Simulation summary

yttrium fluoride (space group Pm-3m), In substituting for Y, substitution level 1/8
functional: DFT (PBEsol)
calculated widest gap near the Fermi level: 6.035 eV
calculated gap between filled and empty levels: 6.035 eV

K2HgO2 (space group I4/mmm), (100) surface, 3.9 Å film
functional: HSE06@PBE
electron affinity: 0.82 eV

NbMoS2Se2 (space group P-6m2)
functional: rev-vdW-DF2
volume: 19.8 Å³ per atom

YGaAlN3 (space group Cm)
functional: HSEsol
calculated band gap: 2.97 eV

sodium yttrium sulfide (space group R-3m)
functional: HSE06@PBE
calculated band gap: 3.38 eV
experimental value: NaYS2 (R-3m): optical gap 4.01 eV (at room temperature, from photoluminescence excitation spectra, on an Eu-doped single crystal)

RhCo, (001) film, about 8 Å thick ({10-11} on the underlying hexagonal axes), with Pt for the outermost Co
functional: DFT (PBEsol)
magnetic moment: 0.71 μB per atom

AuCu3Sn4 (10-10) surface (space group P-3m1), 3.6 Å thick film
functional: PBE+D3(BJ)
work function: 4.22 eV

Ga2Al2PN3 (space group Fmm2)
functional: HSE06@PBE
calculated band gap: 1.98 eV